First-principles data

We ran DFT (PBE) on TlInSSe in #123 (biaxially strained by +3.6% in the (100) plane) and found that its volume per atom is 26.5 A^3/atom.

When Y2MoN2O2 in #187 (pressure: 2.5 GPa) is calculated with DFT (PBE) (remark: doubtful), the largest local magnetic moment (spin contribution) is 0.522 μ_B.

When PdSeS in #29 (biaxially strained by +1.5% in the (001) plane) is calculated with rVV10, the E_strain is 3.441 meV atom⁻¹ and the mean in-plane normal stress in the tension-positive convention is 1.676 GPa.

We ran GFN1-xTB (tight binding) on InGa2P3 in #156 and found that its B_0 is 71 GPa.

When MnFe2PdNi2 in #8 (+2.4% biaxial strain parallel to (001), zero out-of-plane strain) is calculated with DFT (PBEsol), the electronic density of states near the Fermi level (within about 0.2 eV) is 0.747 states/eV per atom, the spin polarisation near the Fermi level is -40.99 %, the largest local magnetic moment (spin contribution) is 3.407 μ_B and the mean in-plane normal stress in the tension-positive convention is 8.886 GPa.

We ran BLYP on In4N2PSb in Cm (+2% biaxial strain in the (001) plane, other dimensions held) and found that its electronic density of states near the Fermi level (within about 0.2 eV) is 0.218 states/eV per atom.

We ran PET-OMat-S+D3(BJ) (machine-learned potential) on B2NAs in Amm2 and found that its volume per atom is 13.0 A^3/atom.

When ordered ZnSe0.5Te0.5 in #160 is calculated with DFT (PBEsol), the hole effective mass (harmonic mean over directions) is 0.240 m_0.

When SiO2 in Pccn is calculated with DFT (r2SCAN), the volume per atom is 13.6 A^3/atom. Measurements on SiO2 (P3221) find a volume of 12.56 Å³/atom (298 K, diffraction).

We ran DFT (PBEsol) on Sn3STe2 in #164 ([0001] axis strained uniaxially by +1%) and found that its volume per atom is 28.5 A^3/atom.

When HgZnS2 in R3m is calculated with PET-OMat-S (machine-learned potential) (remark: without LO-TO splitting), the highest phonon wavenumber at q = 0 (without LO–TO splitting) is 306 1/cm.

We ran PET-MAD-S 1.6 (machine-learned potential) on ScVSiGe in #26 (biaxially strained by -2.4% in the (100) plane) and found that its volume per atom is 15.4 A^3/atom.

We ran WC on TiTaSi4 in #22 (pressure: 4 GPa) and found that its electronic density of states near the Fermi level (within about 0.2 eV) is 0.254 states/eV per atom.

When ScMn5Sn2C2 in #139 (biaxially strained by +0.75% in the (110) plane) is calculated with DFT (PBE), the lattice constant a is 5.755 angstrom, the lattice parameter c is 8.639 angstrom, the theoretical density is 6.746 g/cc, the average nearest-neighbor distance is 2.226 angstrom, the distance from manganese to the closest atom in its first coordination shell is 2.020 angstrom and the distance from Mn to its farthest first-shell neighbor is 2.065 angstrom.

When NaTiV2O6 in #8 is calculated with DFT (PBEsol), the volume per atom is 11.9 A^3/atom.

When Ga3Al3As5Sb in Cm is calculated with DFT (r2SCAN), the lattice constant a is 21.14 angstrom, the length of lattice vector b is 4.072 angstrom, the lattice parameter c is 7.046 angstrom, the theoretical density is 4.567 g/cc, the average nearest-neighbor distance is 2.468 angstrom and the lattice parameter β (conventional cell) is 109.5 °.

When a 2D sheet of ordered InSe0.5S0.5 (+4% in-plane uniaxial strain perpendicular to the shortest lattice vector) is calculated with DFT (r2SCAN), the E_vac − E_VBM is 6.29 eV.

We ran DFT (PBE) on ordered Sn0.25Ge0.75S in #65 and found that its E_form is -0.26 eV per atom.

We ran DFT (PBEsol) on palladium monosilicide in #198 and found that its electronic density of states near the Fermi level (within about 0.2 eV) is 0.316 states/eV per atom.

We ran optB88-vdW on Al6PAs3Sb2 in P3m1 (at 4 GPa) and found that its conduction-band effective mass is 0.17 m_0.

When Ga6P4SbAs in Cm is calculated with GFN1-xTB (tight binding), the Voigt–Reuss–Hill shear modulus is 33.83 GPa, the isotropic Young's modulus in the Voigt–Reuss–Hill (VRH) scheme is 86.51 GPa, the Poisson's ratio from the Hill-averaged bulk and shear moduli is 0.279, the empirically predicted hardness H_V is 5.109 GPa, the longitudinal sound velocity v_l (polycrystalline) is 5.046 km s⁻¹ and the polycrystalline transverse sound velocity is 2.796 km s⁻¹.

When ordered W0.5Mo0.5 in #65 (biaxially strained by -0.75% in the (010) plane) is calculated with LAK (remark: doubtful), the E_strain is 2.991 meV atom⁻¹.

When ordered In0.75Ga0.25P in #215 is calculated with DFT (LDA), the lowest zone-center optical phonon frequency (negative if imaginary) is 65.42 1/cm.

When wurtzite indium mononitride in #186 is calculated with GFN1-xTB (tight binding), the Voigt–Reuss–Hill shear modulus is 28.58 GPa, the isotropic Young's modulus in the Voigt–Reuss–Hill (VRH) scheme is 76.28 GPa, the single-crystal elastic constant C11 is 118.8 GPa, the single-crystal elastic constant C12 is 56.96 GPa, the single-crystal elastic constant C13 is 52.33 GPa and the single-crystal elastic constant C33 is 130.9 GPa. Experimentally, InN (P63mc) has a C12 of 104 GPa (wurtzite, 300 K). Experimentally, InN (P63mc) has a C11 of 225 GPa (film, grazing-incidence inelastic x-ray scattering), a C13 of 108 GPa (film, grazing-incidence inelastic x-ray scattering) and a C33 of 265 GPa (film, grazing-incidence inelastic x-ray scattering).

When GeSi5 in #12 (biaxially strained by +2.4% in the (100) plane) is calculated with GFN1-xTB (tight binding), the volume per atom is 23.0 A^3/atom.

When BaTiO3 in Amm2 is calculated with DFT (PBEsol) (remark: doubtful: it includes the strain energy of another functional's geometry), the structural energy difference relative to the P4mm form is -0.88 meV atom⁻¹.

We ran DFT (PBE) on MnCuZnAl in #99 and found that its lattice constant a is 2.763 angstrom, its lattice parameter c is 20.82 angstrom, its theoretical density is 6.608 g/cc, its average nearest-neighbor distance is 2.602 angstrom, its distance from manganese to the closest atom in its first coordination shell is 2.579 angstrom and its distance from Mn to its farthest first-shell neighbor is 2.763 angstrom.

We ran PET-OMAD-S (machine-learned potential) on a sheet of MgSnS2 (+1% uniaxial strain along a shortest lattice vector) and found that its E_strain is 0.209 meV atom⁻¹ and its σ_2D (uniaxial, tensile positive) is 0.218 N/m.

We ran PET-OMat-S (machine-learned potential) on CsCl-type LiHg in Pm-3m (+0.75% uniaxial strain along [110]) (remark: without LO-TO splitting) and found that its highest phonon wavenumber at q = 0 (without LO–TO splitting) is 246 1/cm.

We ran DFT (PBE) on AuCu3-type YSn3 in #221 (remark: doubtful) and found that its electronic density of states near the Fermi level (within about 0.2 eV) is 0.508 states/eV per atom.

When ZrVSe4 in Pc (+0.8% biaxial strain in the (001) plane) is calculated with DFT (PBEsol), the distance from Zr to its farthest first-shell neighbor is 2.775 angstrom and the out-of-plane strain ε_⊥ for the (001) orientation is -0.805 %.

When Li2TaNbO6 in #5 (biaxially strained by -0.75% in the (001) plane) is calculated with DFT (r2SCAN), the volume per atom is 11.8 A^3/atom.